DFT results

| Formula | Symmetry | System | Theory | Remark | Theoretical E_g^dir [eV] | observed |
|---|---|---|---|---|---|---|
| Na2MoO4 | Fd-3m | -0.75% biaxial strain in the (111) plane | PBE0@PBE | - | 6.945 | unstrained Na2MoO4 (Fd-3m): optical gap 4.57 eV (absorption edge from [F(R)hv]^2 plot, UV-Vis diffuse reflectance) |
| SrI2 | No. 62 | +1.5% [100] uniaxial strain | HSE06@PBE | - | 4.688 | - |
| GeSSe | - | freestanding sheet, uniaxial strain ε_yy = +1.2%, y in-plane and ⊥ shortest lattice vector | hybrid DFT (HSE06) | - | 1.388 | - |
| CaI2 | Pnnm | - | GW (G0W0@PBE) | - | 5.786 | - |
| ScLaB2Te6 | No. 148 | - | vdW-DF-cx | - | 1.136 | - |
| Ca3F2Br4 | No. 139 | - | DFT-PBE | - | 4.054 | - |
| GaBi2SbTe6 | - | freestanding sheet, in the Bi2InSbTe6 lattice | hybrid DFT (HSE06) | - | 1.211 | - |
| AgAlS2 | P3m1 | +2% uniaxial strain along [1-100], other dimensions held | GW (G0W0@PBE) | - | 2.872 | unstrained AgAlS2 (I-42d): band gap 3.13 eV (single crystal, room-temperature gap) |
| TiSi2O6 | C2 | +2% biaxial strain in the (100) plane, other dimensions held | HSE06+D3(BJ)-ATM | - | 6.091 | - |
| ordered Mg0.2Zn0.8Se0.6Te0.4 | No. 160 | - | DFT-PBEsol | - | 0.532 | - |
| calcite-type GaBO3 | - | -1.5% [1-100] uniaxial strain | GW (G0W0@PBE) | - | 6.649 | - |
| zinc blende ZnS | No. 216 | +2% biaxial strain parallel to (001), zero out-of-plane strain | HSE06@PBE | - | 3.148 | unstrained ZnS (zincblende, F-43m): band gap 3.68 eV (300 K) |
| ordered W0.5Mo0.5S2 | No. 187 | +0.5% (0001) biaxial strain | PBE0@PBE | - | 2.860 | unstrained W0.5Mo0.5S2 (alloy, P63/mmc): smallest direct gap 1.86 eV (300 K, A exciton transition energy, exciton binding not added) |
| cubic TiBaO3 | No. 221 | - | hybrid DFT (HSE06) | - | 3.289 | band gap 3.41 eV (thermal gap from high-temperature equilibrium conductivity (above 600 C), conductivity minimum vs PO2) |
| BaCaSn2O6 | Amm2 | - | DFT (r2SCAN) | - | 2.707 | - |
| ordered Sc0.5Al0.5N | No. 123 | +1.6% (100) biaxial strain | hybrid DFT (HSE06) | - | 1.775 | - |
| TiO2 | No. 227 | in the GeO2 lattice | DFT-PBE | - | 3.988 | unstrained TiO2 (anatase, I41/amd): smallest direct gap 3.5 eV |
| Y2OTe2 | No. 187 | -2% [0001] uniaxial strain | hybrid DFT (HSE06) | - | 1.937 | - |
| Sc2BiLaO6 | No. 164 | - | PBEsol0 | - | 3.969 | - |
| ordered Sn0.75Ge0.25S0.25Se0.5Te0.25 | - | freestanding sheet | hybrid DFT (HSE06) | - | 1.402 | - |
| B1 AgF | - | +1.5% (001) biaxial strain | LAK | doubtful: the gap is so narrow that the bands may be crossed or inverted | 1.554 | unstrained AgF (Fm-3m): smallest direct gap 4.63 eV (single crystal, direct transition at zone centre) |
| B-Ta2O5 | No. 15 | - | DFT-PBEsol | - | 3.163 | Ta2O5 (Amm2): band gap 4.0 eV (powder, diffuse reflectance) |
| moissanite-6H (SiC) | - | +2% biaxial strain parallel to (0001), zero out-of-plane strain | HSE06@PBE | - | 4.165 | unstrained SiC (3C, F-43m): smallest direct gap 5.8 eV (X5v-X1c critical point transition, assigned with band calculation, reflectivity) |
| ordered W0.5Mo0.5Se2 | No. 187 | +2.4% (0001) biaxial strain | hybrid DFT (HSE06) | - | 1.613 | unstrained W0.5Mo0.5Se2 (alloy, P63/mmc): smallest direct gap 1.56 eV (optical absorption at room temperature) |